DFT results

Crystal	Symmetry	Case	observed	Functional	Remark	EA [eV]
monoclinic SnPtS2Se2	C2/m	two-dimensional structure, 2-layer	-	PBE+D3(BJ)	-	4.93
rhombohedral Hf2ZrSe6	R-3	two-dimensional structure, 2-layer	-	r2SCAN+D3(BJ)-ATM	-	5.06
orthorhombic MgZn2SeTe2	Imm2	(100)-oriented surface, 4.3-Å-thick slab	-	PBEsol	-	3.17
monoclinic Ga3Te2Se	Cm	two-dimensional structure, 2-layer	-	PBE0@PBE	doubtful	3.02
monoclinic ordered NaBiS1.5Te0.5	Cm	(010)-oriented surface, 8.3-Å-thick slab	-	PBE0@PBE	-	2.69
orthorhombic Ga5NP3As	Imm2	(100)-oriented surface, 3.8-Å-thick slab	-	r2SCAN0	-	3.60
monoclinic LiAgTa2Te6	C2/m	(010)-oriented surface, 3.7-Å-thick slab	-	PBE	-	4.41
monoclinic ordered Li2Si0.5Ge0.5O3	Cm	(010)-oriented surface, 4.7-Å-thick slab	-	WC	-	1.71
tetragonal sodium thioarsenate	P-421c	(001)-oriented surface, 18.0-Å-thick slab	-	PBE	-	4.26
trigonal zinc silicon nitride	P3m1	(11-20)-oriented surface, 4.6-Å-thick slab	-	LDA	-	4.53
B1 scandium nitride	-	(001)-oriented surface, 11.3-Å-thick slab	-	PBE	-	3.52
Janus SnSSe	-	two-dimensional structure, 4-layer	-	PBE+D3(BJ)	doubtful	5.92
rhombohedral germanium selenide	-	(11-20)-oriented surface, 11.7-Å-thick slab	GeSe (Pnma): electron affinity 4.27 eV (ionisation energy less the band gap)	HSE06@PBE	-	4.03
β-cristobalite silica	I-42d	(110)-oriented surface, 10.6-Å-thick slab	SiO2 (amorphous): electron affinity 0.9 eV (298 K)	r2SCAN	-	4.08
tetragonal bismuth oxyselenide	I4/mmm	(101)-oriented surface, 11.1-Å-thick slab	-	PBEsol	-	3.28
orthorhombic Ga2AlAs3	Imm2	(010)-oriented surface, 6.0-Å-thick slab	-	r2SCAN+D4	-	4.93
orthorhombic ordered In0.6Ga0.4P0.6As0.4	Imm2	(010)-oriented surface, 6.1-Å-thick slab	-	r2SCAN	-	4.82
orthorhombic ordered Sn0.5Ge0.5O2	Cmmm	(010)-oriented surface, 9.8-Å-thick slab	-	BLYP	-	6.04
InGaAs2	P3m1	(11-20) surface, 6.3 Å film	-	PBE	-	4.33
rhombohedral Sc2CSe	R3m	(11-20)-oriented surface, 11.4-Å-thick slab	-	PBE0	-	1.63
Ga2TeSe	R3m	sheet, 3 layers	-	PBE+D3(BJ)	doubtful	4.73
aluminum arsenide	-	film with its surfaces parallel to the (110) planes, roughly 8 Å in thickness, outermost As sites occupied by P	-	HSE06	-	4.09
orthorhombic ordered Mg0.5Zn0.5O	Pmc21	(010)-oriented surface, 16.8-Å-thick slab	-	HSE06@PBE	-	3.23
rutile titanium dioxide	-	(110)-oriented surface, 12.9-Å-thick slab	TiO2 (rutile, P42/mnm): electron affinity 3.9 eV (approximate)	LDA	-	5.60